Computed values

| crystal | space group | functional | remark | computed energy band gap [eV] | observed |
|---|---|---|---|---|---|
| Ba3Sn2O7 | I4/mmm | DD-r²SCANH with spin-orbit coupling | - | 4.67 | - |
| alpha-molybdic oxide | - | hybrid DFT (HSE06) | - | 3.28 | band gap = 3.0 eV (orthorhombic layered) |
| CuZn₅S₅Cl | Pmc2₁ | hybrid DFT (HSE06) | - | 2.15 | - |
| PbCuO₂ | Imma | hybrid DFT (HSE06) | - | 1.95 | - |
| CsNd₂CuSe₃S | Cmcm | hybrid DFT (HSE06) | 4f levels left out | 1.56 | - |
| FeAlGe₂O₇ | P-1 | r²SCAN+U | - | 2.93 | - |
| sodium metaaluminate (NaAlO₂) | Cm | DFT (r2SCAN) | - | 3.62 | - |
| Zn8RhGe6TaO24 | P-1 | r²SCANh | - | 2.60 | - |